Computed values

W3Ta (Ama2); PET-OMat-S (machine-learned potential); ΔHf: 0.06 eV atom⁻¹
Ni3O4 spinel, at 8 GPa; DFT-PBEsol; cell volume per atom: 8.9 Å³ per atom
RuMoN2 (Cmc21), -1% biaxial strain in the (001) plane; DFT-PBE; cell volume per atom: 10.0 Å³ per atom
CoTiGe (P-62m); DFT-PBEsol; net magnetic moment μ: 0.00 Bohr magnetons per atom
AlGaSc2O6 (P-6m2), -1.6% uniaxial strain along [0001]; DFT-PBEsol; lattice parameter a: 3.271 Å; unit-cell parameter c: 11.42 Å; calculated density: 4.434 g/cm³; mean NN distance: 1.930 Å; min. Ga–1NN distance: 1.889 Å; longest Ga–X distance (X = first-shell neighbor): 1.942 Å
Al2Sc2YN5 (R3m); DFT-PBEsol; calculated density: 4.725 g/cm³; mean NN distance: 2.171 Å; lattice parameter a: 3.121 Å; unit-cell parameter c: 37.85 Å; average distance from the Al site to its 6 nearest neighbors: 2.122 Å
boron nitride (BN) (P-6m2), +2% biaxial strain in the (0001) plane; r2SCAN+rVV10 (remark: without LO-TO splitting); ω_max(Γ): 1259 cm^-1; vs measured: unstrained BN (hexagonal, AA' stacking, P63/mmc): highest zone-centre phonon = 1367 cm⁻¹ (infrared spectroscopy)
Sn3NiBa5O12 (P31m); PBE+U; cell volume per atom: 16.9 Å³ per atom
Co6HfGe4Si2 (P-6m2), +2% biaxial strain in the (11-20) plane; revTPSS; density of electronic states g(E) within roughly 0.4 eV on either side of the Fermi level: 0.660 states/eV per atom
bismuth(III) telluride (Bi2Te3), 2D sheet, +2% biaxial strain in its plane; PBE+D3(BJ); electron affinity (EA): 4.66 eV
Zn4S3Se (P3m1), -1% uniaxial strain along [0001]; DFT (LDA); electron effective mass: 0.15 m_0
GaSbSTe2, 2D sheet; DFT-PBE (remark: without LO-TO splitting); ω_max(Γ): 241 cm^-1
ordered Ga0.75Al0.25P (R3m); DFT-PBEsol; lattice parameter a: 3.851 Å; unit-cell parameter c: 37.72 Å; calculated density: 3.703 g/cm³; mean NN distance: 2.356 Å; min. P–1NN distance: 2.353 Å; longest P–X distance (X = first-shell neighbor): 2.367 Å
TaTe2 (Pnma); PBE+D3(BJ); cell volume per atom: 25.5 Å³ per atom; vs measured: TaTe2 (C2/m): volume = 26.32 Å³/atom (diffraction)
GaIn5P6 (Cm), on the lattice of In5GaAs6; DFT-r2SCAN; calculated minimum vertical band gap: 0.278 eV
niobium phosphide (NbP) (I41md), +3% uniaxial strain along [001], other dimensions held; DFT-PBE; lowest optical-branch frequency at the BZ center (negative for an imaginary mode): 173.3 cm^-1
NbZr5 (Pmm2); DFT-PBEsol; density of electronic states g(E) within roughly 0.2 eV on either side of the Fermi level: 1.140 states/eV per atom
Sr2SbCl (P3m1); DFT-PBE; electron effective mass: 0.28 m_0
indium (In) (Fm-3m); DFT-PBE; cell volume per atom: 27.4 Å³ per atom; vs measured: In (I4/mmm): volume = 26.02 Å³/atom (diffraction)
MgPbSe2 (P3m1); DFT (LDA) (remark: without LO-TO splitting); ω_max(Γ): 280 cm^-1
PtFeSr (Imma), -1.2% uniaxial strain along [100]; DFT-PBEsol; density of electronic states g(E) within roughly 0.2 eV on either side of the Fermi level: 0.758 states/eV per atom; spin polarization near the Fermi level: -47.61 %; largest single-site spin moment (m_max): 2.615 Bohr magnetons; energy relative to the unstrained structure: 0.787 meV/atom; tension-positive uniaxial stress: -1.295 GPa
Hg2AsI (R-3m); PET-MAD-S 1.6 (machine-learned potential); elastic stiffness coefficient c44: 7.31 GPa; Poisson's ratio νH in the Hill approximation: 0.437; aggregate compressional wave velocity VP: 2.359 km/s; transverse elastic wave velocity in the polycrystal: 0.791 km/s; ΘD (elastic): 88.47 K
titanium orthosilicate (TiSiO4) (P2), -1.2% uniaxial strain along [010]; PBEsol+U; electron effective mass: 1.82 m_0
ZrW2N3 (Immm); DFT-PBEsol; cell volume per atom: 10.6 Å³ per atom